monoclinic ordered Ge2.5Sn0.5N4 in #6, +1% biaxial strain in the (100) plane
functional: PET-OMat-S (machine-learned potential)
E_strain: 2.366 meV per atom
avg. in-plane stress (+ = tension): 2.789 GPa

trigonal TiSiC2 in #156
functional: PBE
heat of formation: -0.16 eV/atom

rhombohedral ordered CdS0.8Se0.2 in #160
functional: PBEsol
remark: doubtful: the differences between the cells may be largely numerical noise or rounding
conduction-band effective mass: 0.09 mₑ

rhombohedral SnSi6C7 in #160, -2.4% uniaxial strain along [0001]
functional: PET-MAD-S 1.6+D3(BJ) (machine-learned potential)
E_strain: 9.813 meV per atom
uniaxial stress (tension positive): -11.96 GPa

rhombohedral Hg2AsF in #160, at 2 GPa
functional: PBE
density of states within about 0.2 eV of the Fermi energy: 0.221 states/eV per atom

orthorhombic ordered Mg0.25Zn0.75Te in #38, -0.75% biaxial strain in the (001) plane
functional: PBEsol
volume: 29.0 Å^3/atom

trigonal Fe-Ni compound FeNi5 in #164, at 2 GPa
functional: WC
density of states within about 0.2 eV of the Fermi energy: 1.363 states/eV per atom
spin polarization near EF: -74.67 %
largest atomic spin magnetic moment: 2.603 μB

orthorhombic W-Mo compound WMo2 in #69, +1.5% biaxial strain in the (001) plane
functional: PW91
density of states within about 0.2 eV of the Fermi energy: 0.568 states/eV per atom
average Fermi velocity: 7.334 10⁵ m/s

tetragonal ordered Zn0.5Hg0.5Se in #115
functional: LDA
remark: doubtful
elastic stiffness c44: 30.44 GPa
VRH Poisson's ratio: 0.358
speed of sound (longitudinal, polycrystalline): 3.572 km/s
transverse elastic wave velocity in the polycrystal: 1.679 km/s
Debye temperature from elastic constants: 193.1 K

monoclinic strontium lanthanum tin oxide SrLa2SnO6 in #14, at 6 GPa
functional: PBEsol
a-axis lattice constant: 8.796 Å
lattice constant b: 5.597 Å
lattice parameter c: 5.939 Å
ρ: 6.589 g/cm^3
average nearest-neighbor distance: 2.145 Å
minimum first-shell distance around La: 2.211 Å

Fe3PbSeO8 in Fdd2
functional: PBE+U
total magnetic moment per atom: 0.31 Bohr magnetons per atom

GeS2, 2D form, +1.6% biaxial strain in its plane
functional: PBE
E_strain: 3.731 meV per atom
mean in-plane 2D stress (positive = tensile): 1.074 N/m

Mn6SnO8 in Immm
functional: r²SCAN
total magnetic moment per atom: 1.18 Bohr magnetons per atom

MoGa2 in P63/mmc
functional: PBEsol
theoretical bandgap: 0.00 eV

tetragonal cadmium mercury telluride Cd2HgTe3 in #119
functional: WC
volume: 33.9 Å^3/atom

monoclinic indium aluminum arsenide In5AlAs6 in #8
functional: LAK
theoretical minimum direct energy gap: 0.866 eV

SiGe in P3m1
functional: GFN1-xTB (tight binding)
elastic stiffness c33: 141.8 GPa
elastic stiffness c44: 30.99 GPa

rock-salt CaO in Fm-3m, +2% biaxial strain in the (001) plane
functional: rigid-ion Morse (force field)
E_strain: 9.216 meV per atom
avg. in-plane stress (+ = tension): 5.101 GPa

orthorhombic Hf2ZrGeO8 in #25
functional: PBEsol
volume: 10.8 Å^3/atom

trigonal tantalum chromium aluminum carbide Ta5Cr3Al2C6 in #156
functional: PBEsol
density of states within about 0.4 eV of the Fermi energy: 0.500 states/eV per atom
spin polarization near EF: 38.05 %
largest atomic spin magnetic moment: 1.600 μB

rhombohedral Fe-Co-Pt compound Fe2CoPt in #160
functional: BLYP
total magnetic moment per atom: 1.87 Bohr magnetons per atom

orthorhombic potassium lead iodide K4PbI6 in #55, +3% uniaxial strain along [001], other dimensions held
functional: HSE06@PBE
theoretical bandgap: 3.72 eV

tetragonal Cs2InBiBrCl5 in #107, -2.25% uniaxial strain along [001], other dimensions held
functional: PBE0@PBE
theoretical minimum direct energy gap: 2.353 eV

tetragonal InGa2P2As in #119
functional: PBEsol
remark: without LO-TO splitting
maximum zone-center phonon frequency (no LO-TO splitting): 347 cm⁻¹

monoclinic ZrGe2SiO8 in #5, +3% biaxial strain in the (001) plane
functional: SevenNet-l3i5 (machine-learned potential)
volume: 19.9 Å^3/atom

Ru2Rh in Cmcm, -2.4% uniaxial strain along [100]
functional: r²SCAN
largest Rh–ligand distance in the first coordination shell: 2.731 Å
mean transverse strain ε_trans: 0.595 %

InGe2NbO6 in P4/mmm
functional: PBEsol
ρ: 5.687 g/cm^3
average nearest-neighbor distance: 2.111 Å
a-axis lattice constant: 4.020 Å
lattice parameter c: 8.111 Å
mean bond length between the Ge site and its 12 nearest neighbours: 2.869 Å

orthorhombic SnSi2O6 in #21, at 4 GPa
functional: PET-OMAD-S+D3(BJ) (machine-learned potential)
volume: 15.1 Å^3/atom

monoclinic zirconium iodide ZrI4 in #13, -1.2% uniaxial strain along [100]
functional: PBE+D3(BJ)
theoretical bandgap: 1.72 eV

tetragonal barium iron niobium oxide Ba2FeNbO6 in #123, +0.8% biaxial strain in the (110) plane
functional: CHGNet 0.3.0 (machine-learned potential)
volume: 14.1 Å^3/atom

rhombohedral lanthanum bismuth aluminum oxide LaBiAl2O6 in #155
functional: PBEsol
volume: 10.8 Å^3/atom

cubic cobalt oxide Co3O4 in #227, -2.25% biaxial strain in the (111) plane
functional: PBE+U
remark: not the ground state
largest atomic spin magnetic moment: 2.295 μB
measured: Co3O4 (Fd-3m): ordered moment 3.26 μB (for Co²⁺ on the tetrahedral site, at 4.2 K, by neutron diffraction)